DFT results

[DFT-PBE] EuAgAs (P6_3/mmc, No. 194): largest on-site spin moment = 6.763 μ_B
[DFT-PBE] Cs2Mn3GeP4 (C222): largest on-site spin moment = 3.320 μ_B
[AM05] VHfZrNbO8 (I-4, No. 82): largest on-site spin moment = 1.419 μ_B
[DFT (LDA)] MnBr2 (P-3m1, No. 164) (remark: not the ground state): largest on-site spin moment = 4.276 μ_B; vs measured: ordered moment = 5 μB (CdI2 type, for Mn)
[vdW-DF2] FeAlF5 (Immm, No. 71): largest on-site spin moment = 3.695 μ_B
[DFT-HSE06] BeCo (Pm-3m, No. 221): largest on-site spin moment = 0.388 μ_B
[mBJ] cubic RbMnF3, -4.5% (001) biaxial strain: largest on-site spin moment = 5.103 μ_B
[PBE+U] Ba2MnMoO6 (Fm-3m, No. 225): largest on-site spin moment = 4.363 μ_B; vs measured: ordered moment = 3.87 μB (for Mn, 1.5 K, neutron powder diffraction)
[DFT-PBE] Ba2CrSi2O8 (P4bm) (remark: doubtful): largest on-site spin moment = 1.467 μ_B
[DFT-r2SCAN] Ag4VOsO6 (C2): largest on-site spin moment = 1.830 μ_B
[PBE+U] VF2Cl (P4/mmm, No. 123): largest on-site spin moment = 1.827 μ_B
[DFT-PBEsol] hexagonal Gd2O3 (P-3m1): largest on-site spin moment = 6.880 μ_B
[r²SCAN+rVV10] As2CoAlO6 (Pmm2, No. 25): largest on-site spin moment = 2.915 μ_B
[DFT-PBEsol] FeZnSSe (Cm, No. 8), at the lattice parameters of MnZnSSe: largest on-site spin moment = 3.193 μ_B
[PBE+U] CsFeAlF6 (Imma, No. 74): largest on-site spin moment = 3.790 μ_B
[PBE+U] Cs2Mn3SiF12 (R-3m, No. 166): largest on-site spin moment = 4.680 μ_B